{"compound": "AlB2P3", "space_group": "P3m1, no. 156", "method": "mTASK", "calculated minimum direct band gap [eV]": 1.635}
{"compound": "Al7As2Sb5", "space_group": "R3m, no. 160", "method": "WC", "calculated minimum direct band gap [eV]": 0.388}
{"compound": "Cs2RbAlF6", "space_group": "Fm-3m, no. 225", "method": "HSE06", "calculated minimum direct band gap [eV]": 8.910}
{"compound": "Ag2ZnSiSSe3", "space_group": "Cm, no. 8", "method": "r²SCANh", "calculated minimum direct band gap [eV]": 1.679}
{"compound": "ordered Mg0.5Cd0.25Zn0.25O", "space_group": "P-4m2, no. 115", "method": "revTPSS", "calculated minimum direct band gap [eV]": 1.335}
{"compound": "ordered Mg0.5Zn0.25Hg0.25S", "space_group": "P-42m, no. 111", "method": "PBEsol+U", "calculated minimum direct band gap [eV]": 1.694}
{"compound": "ordered Ga0.5Al0.5Se0.5S0.5", "space_group": "P3m1, no. 156", "method": "evGW0@r²SCAN", "calculated minimum direct band gap [eV]": 3.263}
{"compound": "HfGeN2O", "space_group": "I4mm", "method": "HSE06", "calculated minimum direct band gap [eV]": 2.131}
{"compound": "Pb3Hg2Se5", "space_group": "R3m", "method": "optB88-vdW", "calculated minimum direct band gap [eV]": 0.513}
{"compound": "monoclinic HfO2", "system": "at 2 GPa", "method": "HSE06", "calculated minimum direct band gap [eV]": 5.781, "measured": "HfO2 (monoclinic, P21/c) at ambient pressure: smallest direct gap 5.61 eV (powder, 300 K, diffuse reflectance)"}
{"compound": "SrC2", "space_group": "P42/mnm, no. 136", "method": "BEEF-vdW", "calculated minimum direct band gap [eV]": 2.771}
{"compound": "ordered Zn0.5Cd0.25Hg0.25S0.75Se0.25", "space_group": "Amm2, no. 38", "system": "+2.25% biaxial strain in the (100) plane", "method": "ωB97X", "calculated minimum direct band gap [eV]": 5.781, "strain-induced change in total energy [meV per atom]": 7.634, "mean in-plane stress (negative in compression) [GPa]": 2.666}
{"compound": "ThOHCl", "space_group": "R-3m", "method": "HSE06+D3(BJ)", "calculated minimum direct band gap [eV]": 5.501, "hole conductivity effective mass (directional harmonic mean) [mₑ]": 0.833, "isotropic shear modulus μ (Hill approximation) [GPa]": 36.62, "modulus of elasticity (Hill average) [GPa]": 90.45, "C11 [GPa]": 200.8, "C12 [GPa]": 50.90}
{"compound": "Zn2GeO4", "space_group": "Imma, no. 74", "system": "on the lattice of Zn2ZrO4", "method": "HSE06", "calculated minimum direct band gap [eV]": 2.643, "measured": "unstrained Zn2GeO4 (R-3): band gap 4.4 eV (powder, diffuse reflectance)"}
{"compound": "SrBi2O4", "space_group": "C2/m, no. 12", "system": "+0.75% biaxial strain in the (100) plane", "method": "PBE0+SOC", "calculated minimum direct band gap [eV]": 4.346}
{"compound": "α-SnS", "system": "+1% uniaxial strain along [001]", "method": "HSE06", "calculated minimum direct band gap [eV]": 1.751, "measured": "unstrained SnS (alpha-SnS, orthorhombic Pnma): smallest direct gap 1.3 eV (single crystal, 300 K, spectroscopic ellipsometry)"}
{"compound": "ZrPdSn", "space_group": "F-43m", "method": "LAK", "calculated minimum direct band gap [eV]": 1.431}
{"compound": "Ag2ZnSnS4", "space_group": "I-42m", "system": "+1.5% biaxial strain in the (001) plane, other dimensions held", "method": "CAM-B3LYP", "calculated minimum direct band gap [eV]": 4.017, "strain-induced change in total energy [meV per atom]": 4.005, "mean in-plane stress (negative in compression) [GPa]": 1.754}
{"compound": "ordered Rb0.5K0.5Se0.5S0.5", "space_group": "P3m1, no. 156", "method": "PBEsol+D3", "calculated minimum direct band gap [eV]": 1.150}
{"compound": "Cs3NbO4", "space_group": "Imm2", "method": "HSE06", "calculated minimum direct band gap [eV]": 4.974}
{"compound": "CuHgGaTe3", "space_group": "Cm, no. 8", "method": "HSE06", "calculated minimum direct band gap [eV]": 0.504}
{"compound": "GaVO4", "space_group": "Fd-3m", "method": "evGW@r²SCAN", "calculated minimum direct band gap [eV]": 6.231}
{"compound": "HgIn4As4Se", "space_group": "R3m, no. 160", "method": "HISS", "calculated minimum direct band gap [eV]": 0.558}
{"compound": "ordered Ba0.5Sr0.5SeO4", "space_group": "R-3, no. 148", "method": "HISS+SOC", "calculated minimum direct band gap [eV]": 7.423, "hole conductivity effective mass (directional harmonic mean) [mₑ]": 2.658, "isotropic shear modulus μ (Hill approximation) [GPa]": 18.88, "modulus of elasticity (Hill average) [GPa]": 49.34, "C11 [GPa]": 71.37, "C12 [GPa]": 37.70}